Formula	Symmetry	System	measured	Functional	Remark	Result
Cl6CsInK2	R3	(0001) biaxial strain, ε = -1%	-	PET-MAD-S 1.6+D3(BJ) (machine-learned potential)	-	volume 33.3 Å³/atom
Li3Lu2ScPt3Pb3	Imm2	-	-	DFT (r2SCAN)	-	lowest optical phonon at the zone centre (negative if imaginary) 47.51 cm⁻¹
Mg2O3Ta	C2/m	-	-	DFT (r2SCAN)	-	mean distance from the Ta site to its 6 nearest neighbours 2.246 Å
FrInO2	I-42d	[100] axis strained uniaxially by -1%	-	DFT (PBEsol)	-	static dielectric constant 13.5
ordered Al0.5Ga0.5Co	Fm-3m	-	-	RPA@PBEsol	doubtful: it includes the strain energy of another functional's geometry	formation energy -0.36 eV/atom
HfNTa	P3m1	-	-	hybrid DFT (HSE06)	-	theoretical band gap 0.00 eV
Al3C3Y	P6_3/mmc	in the ScAl3C3 lattice	-	PBEsol+SOC	-	theoretical band gap 0.00 eV
SrCaHf2N4	P4mm	+1.6% biaxial strain in the (001) plane	-	DFT (PBEsol)	-	theoretical smallest direct gap 1.408 eV
AuCd2GaTe4	I-42m	-	-	DFT (r2SCAN)	-	volume 32.6 Å³/atom
ordered Hg0.25Cd0.75S0.25Te0.75	P3m1	-	-	DFT (PBEsol)	without LO-TO splitting	highest zone-center phonon 263 cm-1
EuGe2-type calcium disilicide	P-3m1	-	CaSi2 (6-layer polytype, R-3m): formation enthalpy = -113.4 kJ/mol (powder, 298 K, Knudsen effusion mass spectrometry and microbalance)	TPSS	-	formation energy -0.40 eV/atom
BaCa3Pd	Pm-3m	-	-	AM05	without LO-TO splitting	highest zone-center phonon 201 cm-1
Y4ScAl5	P4/mmm	-	-	r²SCAN+rVV10	-	volume 22.3 Å³/atom
CuNb2	P2_1/m	-	-	DFT (r2SCAN)	-	density 8.713 g/cm³; mean distance to the nearest neighbour 2.681 Å; lattice constant a 2.693 Å; lattice constant b 4.501 Å; lattice constant c 7.867 Å; β of the conventional cell 94.50 °
CdMgO3Zn	P3m1	-	-	LDA (VWN)	-	theoretical smallest direct gap 0.545 eV
PbSSeSn	Cm	-	-	DFT (r2SCAN)	-	transverse speed of sound in a polycrystal 1.474 km/s; elastic Debye temperature 161.0 K